## KFe2As2 (I4/mmm)
r2SCAN results
K$_0$: 36 GPa
observed: bulk modulus 40 GPa (tetragonal ThCr2Si2-type, powder, 300 K, high-pressure synchrotron XRD)

## CuPdPt2O4 (P2/m)
r2SCAN+U results
K$_0$: 185 GPa

## In$_2$Te (indium telluride) (P$\bar{3}$m1)
r2SCAN+rVV10 results
K$_0$: 25 GPa

## Cs3Sc(PO4)2 (P-3m1)
r2SCAN results
K$_0$: 66 GPa

## intermetallic Li$_2$PdSn (F$\bar{4}$3m)
r2SCAN+rVV10 results
K$_0$: 75 GPa

## Sc$_2$VMoC$_4$ (scandium vanadium molybdenum carbide) (R$\bar{3}$m)
r2SCAN results
K$_0$: 246 GPa

## Y6Al2C (Fm-3m)
r2SCAN results
K$_0$: 61 GPa

## AgGaTeS (Cc)
r2SCAN results
K$_0$: 55 GPa

## Ta3C2H (R3m)
r2SCAN results
K$_0$: 281 GPa

## InIrS$_3$ (indium iridium sulfide) (I4$_1$/amd)
PBEsol results
K$_0$: 81 GPa

## Zr$_4$O$_5$N$_2$ (Fmm2)
r2SCAN results
K$_0$: 197 GPa

## Ti3Mo4C7 (R-3m)
r2SCAN results
K$_0$: 322 GPa

## Ta2WSi6 (I4/mmm)
r2SCAN+rVV10 results
K$_0$: 209 GPa

## PbTa$_2$O$_6$ (lead metatantalate) (Pnma)
PBEsol results
K$_0$: 131 GPa

## IrSi$_3$As$_3$ (P1)
r2SCAN results
K$_0$: 123 GPa

## Sc3VB8 (P6/mmm)
r2SCAN results
K$_0$: 203 GPa

## K$_2$Se$_5$ (potassium pentaselenide) (Cmcm)
r2SCAN+rVV10 results
K$_0$: 25 GPa

## Na$_4$Ga$_3$Ge$_3$O$_{12}$Br (P$\bar{4}$3n)
r2SCAN results
K$_0$: 56 GPa

## FeSn$_2$SbO$_8$ (P2)
r2SCAN+U results
K$_0$: 201 GPa

## spinel magnesium indium oxide (Fd$\bar{3}$m)
r2SCAN results
K$_0$: 148 GPa

## chalcopyrite magnesium silicon phosphide
r2SCAN results
K$_0$: 79 GPa

## intermetallic Lu$_2$Co$_3$Ga$_9$ (Cmcm)
r2SCAN results
K$_0$: 126 GPa

## AcNiGe$_3$ (actinium nickel germanide) (I4mm)
PBEsol results
K$_0$: 98 GPa

## SnGe2Si5 (R-3m)
r2SCAN results
K$_0$: 80 GPa

## YSi$_3$ (yttrium silicide) (I4/mmm)
r2SCAN results
K$_0$: 93 GPa

## CrVO$_4$ (chromium vanadate) (Imma)
r2SCAN+U results
K$_0$: 150 GPa
observed: CrVO4 (CrVO4-type, Cmcm): bulk modulus 63 GPa

## Al$_5$Nb$_3$O$_{12}$ (aluminum niobium oxide) (P6$_3$/mmc)
r2SCAN+rVV10 results
K$_0$: 250 GPa

## LiMg$_6$Ga$_2$AlTe$_9$ (P2/c)
r2SCAN+rVV10 results
K$_0$: 38 GPa

## Chevrel-phase Mo$_3$S$_4$
r2SCAN+rVV10 results
K$_0$: 77 GPa

## YZrTiN$_3$ (yttrium zirconium titanium nitride) (P3m1)
PBEsol results
K$_0$: 237 GPa

## La$_3$MnON$_4$ (I4/mcm)
r2SCAN+U results
K$_0$: 147 GPa

## TmCoC$_2$ (thulium cobalt carbide) (Amm2)
r2SCAN results
K$_0$: 190 GPa